Computed values

brownmillerite Sr<sub>2</sub>Co<sub>2</sub>O<sub>5</sub> (Ima2) by vdW-DF3-opt2 -> rigidity modulus μ of the isotropic aggregate 50.1 GPa, effective isotropic Young modulus Y 131 GPa, aggregate Poisson's ratio 0.304, single-crystal elastic constant C11 162 GPa, single-crystal elastic constant C12 92.9 GPa, single-crystal elastic constant C13 85.7 GPa
rock-salt BaO (Fm-3m) by r2SCAN0 -> rigidity modulus μ of the isotropic aggregate 38.7 GPa, effective isotropic Young modulus Y 100 GPa, aggregate Poisson's ratio 0.291, single-crystal elastic constant C11 137 GPa, single-crystal elastic constant C12 50.9 GPa, single-crystal elastic constant C13 50.9 GPa [experiment: shear modulus = 36.7 GPa, Poisson's ratio = 0.297 (isotropic average of measured elastic constants), C11 = 126 GPa, C12 = 50.03 GPa (rock salt, 298 K)]
zircon-type terbium phosphate by r2SCAN+rVV10 -> rigidity modulus μ of the isotropic aggregate 65.4 GPa, effective isotropic Young modulus Y 173 GPa, aggregate Poisson's ratio 0.321, single-crystal elastic constant C11 304 GPa, single-crystal elastic constant C12 33.1 GPa, single-crystal elastic constant C13 104 GPa
fluorite uranium dioxide by r2SCANh -> rigidity modulus μ of the isotropic aggregate 89.9 GPa, effective isotropic Young modulus Y 236 GPa, aggregate Poisson's ratio 0.313, single-crystal elastic constant C11 391 GPa, single-crystal elastic constant C12 120 GPa, single-crystal elastic constant C13 120 GPa [experiment: shear modulus = 83 GPa (uraninite, 298 K), Young's modulus = 180 GPa (ceramic, sintered, 3-10% porosity), Poisson's ratio = 0.31 (fluorite, polycrystal, 298 K), C11 = 389 GPa (uraninite, 298 K), C12 = 119 GPa (uraninite, 298 K)]
modified-fluorite ruthenium dioxide by AM05 -> rigidity modulus μ of the isotropic aggregate 161 GPa, effective isotropic Young modulus Y 411 GPa, aggregate Poisson's ratio 0.279, single-crystal elastic constant C11 502 GPa, single-crystal elastic constant C12 214 GPa, single-crystal elastic constant C13 214 GPa
tungsten (Im-3m) by RPBE -> rigidity modulus μ of the isotropic aggregate 147 GPa, effective isotropic Young modulus Y 379 GPa, aggregate Poisson's ratio 0.286, single-crystal elastic constant C11 506 GPa, single-crystal elastic constant C12 190 GPa, single-crystal elastic constant C13 190 GPa [experiment: shear modulus = 161 GPa (approximate value), Young's modulus = 400 GPa (bcc), Poisson's ratio = 0.28 (polycrystal, 295 K), C11 = 517 GPa (single crystal, 298 K), C12 = 207 GPa (single crystal)]
rock-salt CsF (Fm-3m) by MS2 -> rigidity modulus μ of the isotropic aggregate 10.5 GPa, effective isotropic Young modulus Y 27.6 GPa, aggregate Poisson's ratio 0.311, single-crystal elastic constant C11 46.5 GPa, single-crystal elastic constant C12 13.3 GPa, single-crystal elastic constant C13 13.3 GPa [experiment: shear modulus = 9.61 GPa (NaCl structure, polycrystal, 298 K, Voigt-Reuss-Hill average of single-crystal constants, from single-crystal elastic constants), Young's modulus = 25.41 GPa (NaCl structure, polycrystal, 298 K, Voigt-Reuss-Hill average of single-crystal constants, from single-crystal elastic constants), Poisson's ratio = 0.323 (NaCl structure, polycrystal, 298 K, Voigt-Reuss-Hill average of single-crystal constants, from single-crystal elastic constants), C11 = 44.06 GPa (NaCl structure, single crystal, 298 K, adiabatic, ultrasonic), C12 = 13.8 GPa (NaCl structure)]
rock-salt calcium telluride by r2SCAN meta-GGA -> rigidity modulus μ of the isotropic aggregate 26.3 GPa, effective isotropic Young modulus Y 64.7 GPa, single-crystal elastic constant C11 89.4 GPa, single-crystal elastic constant C33 89.4 GPa
rock-salt KBr (Fm-3m) by vdW-DF2 -> rigidity modulus μ of the isotropic aggregate 8.62 GPa, effective isotropic Young modulus Y 21.9 GPa, aggregate Poisson's ratio 0.273, single-crystal elastic constant C11 39.5 GPa, single-crystal elastic constant C12 4.4 GPa, single-crystal elastic constant C13 4.4 GPa [experiment: shear modulus = 7.9 GPa (298 K, Hill average of single-crystal elastic constants, ultrasonic), Young's modulus = 26.9 GPa (cubic, single crystal), Poisson's ratio = 0.282 (isotropic average of measured elastic constants), C11 = 34.6 GPa (rock-salt, single crystal, 293 K), C12 = 5.6 GPa (single crystal, 298 K, adiabatic)]
barium hexaboride (Pm-3m) by vdW-DF-cx -> rigidity modulus μ of the isotropic aggregate 133 GPa, effective isotropic Young modulus Y 307 GPa, aggregate Poisson's ratio 0.156, single-crystal elastic constant C11 393 GPa, single-crystal elastic constant C12 26.4 GPa, single-crystal elastic constant C13 26.4 GPa [experiment: Young's modulus = 385 GPa (298 K)]
rock-salt silver chloride by SCAN -> rigidity modulus μ of the isotropic aggregate 8.58 GPa, effective isotropic Young modulus Y 24.4 GPa, aggregate Poisson's ratio 0.424, single-crystal elastic constant C11 74.1 GPa, single-crystal elastic constant C12 42.8 GPa, single-crystal elastic constant C13 42.8 GPa [experiment: shear modulus = 7.1 GPa, Young's modulus = 19.99 GPa (single crystal), Poisson's ratio = 0.41 (cerargyrite), C11 = 59.85 GPa (NaCl type, single crystal, 300 K), C12 = 35.8 GPa (295 K)]
zinc-blende indium antimonide by DFT (PBEsol) -> rigidity modulus μ of the isotropic aggregate 20.9 GPa, effective isotropic Young modulus Y 53.9 GPa, aggregate Poisson's ratio 0.290, single-crystal elastic constant C11 61.2 GPa, single-crystal elastic constant C12 33.5 GPa, single-crystal elastic constant C13 33.5 GPa [experiment: shear modulus = 22.1 GPa (isotropic average of measured elastic constants), Young's modulus = 61.9 GPa (zincblende, isotropic polycrystal average), Poisson's ratio = 0.298 (isotropic average of measured elastic constants), C11 = 67.2 GPa (single crystal, 298 K, adiabatic), C12 = 36.7 GPa (zincblende, 298 K)]
Eu3Fe5O12 (Ia-3d) by PBE0 -> rigidity modulus μ of the isotropic aggregate 77.5 GPa, effective isotropic Young modulus Y 200 GPa, aggregate Poisson's ratio 0.292, single-crystal elastic constant C11 268 GPa, single-crystal elastic constant C12 107 GPa, single-crystal elastic constant C13 107 GPa [experiment: shear modulus = 74.5 GPa (garnet, 298 K, Hill average of single-crystal stiffnesses), Young's modulus = 192.6 GPa (garnet, 298 K, Hill average of single-crystal stiffnesses), Poisson's ratio = 0.293 (garnet, 298 K, Hill average of single-crystal stiffnesses), C11 = 251 GPa (garnet), C12 = 107 GPa (garnet, single crystal, 300 K)]
lithium metagermanate (Cmc2<sub>1</sub>) by DFT-LDA -> rigidity modulus μ of the isotropic aggregate 43.5 GPa, effective isotropic Young modulus Y 111 GPa, aggregate Poisson's ratio 0.273, single-crystal elastic constant C11 139 GPa, single-crystal elastic constant C12 53.8 GPa, single-crystal elastic constant C13 56.2 GPa
fluorite-type AuGa<sub>2</sub> by r2SCAN0 -> rigidity modulus μ of the isotropic aggregate 26.8 GPa, effective isotropic Young modulus Y 73.8 GPa, aggregate Poisson's ratio 0.376, single-crystal elastic constant C11 117 GPa, single-crystal elastic constant C12 90.6 GPa, single-crystal elastic constant C13 90.6 GPa
EuIrGe<sub>3</sub> (I4mm) by B3LYP -> rigidity modulus μ of the isotropic aggregate 38.5 GPa, effective isotropic Young modulus Y 100 GPa, aggregate Poisson's ratio 0.298, single-crystal elastic constant C11 147 GPa, single-crystal elastic constant C12 40.5 GPa, single-crystal elastic constant C13 54.9 GPa
barite (barium sulfate) by vdW-DF2 -> rigidity modulus μ of the isotropic aggregate 18.0 GPa, effective isotropic Young modulus Y 48.7 GPa, aggregate Poisson's ratio 0.350, single-crystal elastic constant C11 87.9 GPa, single-crystal elastic constant C12 48.3 GPa, single-crystal elastic constant C13 33.7 GPa [experiment: shear modulus = 22.8 GPa (barite), Young's modulus = 57.8 GPa (barite, polycrystal, natural massive barite), Poisson's ratio = 0.32 (barite, isotropic polycrystalline average)]
h-lutetium manganite (P6<sub>3</sub>cm) by r2SCAN0 -> rigidity modulus μ of the isotropic aggregate 88.1 GPa, effective isotropic Young modulus Y 229 GPa, aggregate Poisson's ratio 0.297, single-crystal elastic constant C11 259 GPa, single-crystal elastic constant C12 132 GPa, single-crystal elastic constant C13 139 GPa
orthorhombic beryllium silicon nitride (Pna2<sub>1</sub>) by SCAN -> rigidity modulus μ of the isotropic aggregate 190 GPa, effective isotropic Young modulus Y 450 GPa, aggregate Poisson's ratio 0.184, single-crystal elastic constant C11 532 GPa, single-crystal elastic constant C12 124 GPa, single-crystal elastic constant C13 78.5 GPa
palmierite-type strontium phosphate by DFT (PBE) -> rigidity modulus μ of the isotropic aggregate 36.9 GPa, effective isotropic Young modulus Y 96.1 GPa, aggregate Poisson's ratio 0.302, single-crystal elastic constant C11 133 GPa, single-crystal elastic constant C12 60.7 GPa, single-crystal elastic constant C13 45.0 GPa
orthorhombic cesium lead bromide by BEEF-vdW -> rigidity modulus μ of the isotropic aggregate 6.32 GPa, effective isotropic Young modulus Y 16.8 GPa, aggregate Poisson's ratio 0.330, single-crystal elastic constant C11 25.0 GPa, single-crystal elastic constant C12 10.5 GPa, single-crystal elastic constant C13 15.4 GPa [experiment: Young's modulus = 15.8 GPa]
rock-salt samarium monosulfide, 4f electrons in the valence by r2SCAN+rVV10 -> rigidity modulus μ of the isotropic aggregate 43.5 GPa, effective isotropic Young modulus Y 105 GPa, aggregate Poisson's ratio 0.210, single-crystal elastic constant C11 163 GPa, single-crystal elastic constant C12 9.5 GPa, single-crystal elastic constant C13 9.5 GPa [experiment: shear modulus = 36.5 GPa (NaCl type, polycrystal), Young's modulus = 88.18 GPa (NaCl type, polycrystal), Poisson's ratio = 0.208 (NaCl type, polycrystal), C11 = 127 GPa (cubic), C12 = 11 GPa (cubic)]
cubanite (CuFe<sub>2</sub>S<sub>3</sub>) (Pnma) by rev-vdW-DF2 -> rigidity modulus μ of the isotropic aggregate 21.4 GPa, effective isotropic Young modulus Y 58.1 GPa, aggregate Poisson's ratio 0.355, single-crystal elastic constant C11 111 GPa, single-crystal elastic constant C12 53.0 GPa, single-crystal elastic constant C13 46.6 GPa
PbF2 (Fm-3m) by HSE06+D3 -> rigidity modulus μ of the isotropic aggregate 25.2 GPa, effective isotropic Young modulus Y 68.0 GPa, aggregate Poisson's ratio 0.351, single-crystal elastic constant C11 113 GPa, single-crystal elastic constant C12 57.5 GPa, single-crystal elastic constant C13 57.5 GPa [experiment: shear modulus = 22.97 GPa (fluorite, 300 K, Hill average of single-crystal elastic constants, ultrasonic pulse), Young's modulus = 60.6 GPa (β), Poisson's ratio = 0.33 (β), C11 = 88.8 GPa (cubic, single crystal, 300 K), C12 = 47.2 GPa (cubic, single crystal, 300 K)]
CaWO4 (I41/a) by RPBE -> rigidity modulus μ of the isotropic aggregate 27.3 GPa, effective isotropic Young modulus Y 71.3 GPa, aggregate Poisson's ratio 0.305, single-crystal elastic constant C11 110 GPa, single-crystal elastic constant C12 37.2 GPa, single-crystal elastic constant C13 40.2 GPa [experiment: shear modulus = 37 GPa, Young's modulus = 96 GPa, Poisson's ratio = 0.299 (tetragonal, 293 K, Hill average of measured adiabatic single-crystal elastic constants), C11 = 143.87 GPa (single crystal), C12 = 65.9 GPa (4.2 K, ultrasound velocities), C13 = 50.4 GPa (single crystal, 293 K)]
chalcopyrite cadmium tin arsenide by optB88-vdW -> rigidity modulus μ of the isotropic aggregate 22.0 GPa, effective isotropic Young modulus Y 57.5 GPa, aggregate Poisson's ratio 0.304, single-crystal elastic constant C11 68.0 GPa, single-crystal elastic constant C12 39.6 GPa, single-crystal elastic constant C13 39.7 GPa [experiment: Young's modulus = 75 GPa]
nitinol austenite by optB86b-vdW -> rigidity modulus μ of the isotropic aggregate 27.2 GPa, effective isotropic Young modulus Y 77.4 GPa, aggregate Poisson's ratio 0.425, single-crystal elastic constant C11 186 GPa, single-crystal elastic constant C12 163 GPa, single-crystal elastic constant C13 163 GPa [experiment: Young's modulus = 83 GPa (austenite), Poisson's ratio = 0.33 (austenite), C11 = 180 GPa (B2), C12 = 150 GPa (B2); TiNi (phase not stated): shear modulus = 27 GPa (parent (austenite) phase)]
YAB (YAB) by MS2 -> rigidity modulus μ of the isotropic aggregate 89.2 GPa, effective isotropic Young modulus Y 233 GPa, aggregate Poisson's ratio 0.308, single-crystal elastic constant C11 413 GPa, single-crystal elastic constant C12 210 GPa, single-crystal elastic constant C13 98.2 GPa [experiment: C11 = 404.7 GPa (295 K, ultrasonic pulse-echo), C12 = 211.4 GPa (295 K, ultrasonic pulse-echo), C13 = 97.5 GPa (295 K, ultrasonic pulse-echo)]
B32 LiIn by r2SCAN+D3 -> rigidity modulus μ of the isotropic aggregate 22.0 GPa, effective isotropic Young modulus Y 56.4 GPa, aggregate Poisson's ratio 0.280, single-crystal elastic constant C11 53.8 GPa, single-crystal elastic constant C12 37.2 GPa, single-crystal elastic constant C13 37.2 GPa [experiment: C11 = 55.89 GPa (single crystal, 293 K, ultrasonic), C12 = 41.69 GPa (single crystal, 293 K, ultrasonic)]
benitoite (BaTiSi<sub>3</sub>O<sub>9</sub>) by r2SCAN meta-GGA -> rigidity modulus μ of the isotropic aggregate 61.9 GPa, effective isotropic Young modulus Y 159 GPa, single-crystal elastic constant C11 198 GPa, single-crystal elastic constant C13 83.8 GPa, single-crystal elastic constant C44 59.1 GPa, single-crystal elastic constant C66 64.3 GPa
312 MAX phase Ti<sub>3</sub>GeC<sub>2</sub> by r2SCAN+D3 -> rigidity modulus μ of the isotropic aggregate 144 GPa, effective isotropic Young modulus Y 346 GPa, aggregate Poisson's ratio 0.204, single-crystal elastic constant C11 389 GPa, single-crystal elastic constant C12 99.7 GPa, single-crystal elastic constant C13 104 GPa [experiment: shear modulus = 142 GPa, Young's modulus = 321 GPa (300 K, resonant ultrasound spectroscopy), Poisson's ratio = 0.196 (polycrystal, 298 K, resonant ultrasound spectroscopy)]
karrooite (magnesium dititanate) (Cmcm) by r2SCAN meta-GGA -> rigidity modulus μ of the isotropic aggregate 79.9 GPa, effective isotropic Young modulus Y 209 GPa, single-crystal elastic constant C13 113 GPa, single-crystal elastic constant C33 271 GPa, single-crystal elastic constant C44 82.9 GPa, single-crystal elastic constant C66 56.0 GPa [experiment: Young's modulus = 250 GPa (298 K)]